Computed values

formula; space group; functional; volume [Å³ per atom]; observed
SnSiTe3; P-31m; r2SCAN+rVV10; 31.5; -
chalcopyrite BeGeP2; -; r²SCAN; 17.5; -
Cd2SbAs2Cl; C2/c, monoclinic; r2SCAN+rVV10; 27.4; -
bornhardtite (Co3Se4); -; r2SCAN+rVV10; 17.5; Co3Se4 (C2/m): volume = 16.40 Å³/atom (diffraction)
CsCeS2; R-3m, rhombohedral; r2SCAN+rVV10; 31.5; -
Bi2CuO4; P4/ncc, tetragonal; r2SCAN+U; 15.1; volume = 15.04 Å³/atom (diffraction)
CdIn2GeN4; I-42m, tetragonal; r²SCAN; 14.3; -
Al2TeS2; Cc, monoclinic; r²SCAN; 25.2; -
NaSCN; Pnma, orthorhombic; r2SCAN+rVV10; 18.1; volume = 19.36 Å³/atom (diffraction)
K3Cu3P2; R-3m, rhombohedral; r2SCAN+rVV10; 22.6; volume = 23.53 Å³/atom (diffraction)
GaGe2Sb; I-42d, tetragonal; r2SCAN+rVV10; 25.7; -
MgAl2S4; I-4; r2SCAN+rVV10; 21.8; MgAl2S4 (Pnma): volume = 19.10 Å³/atom (diffraction)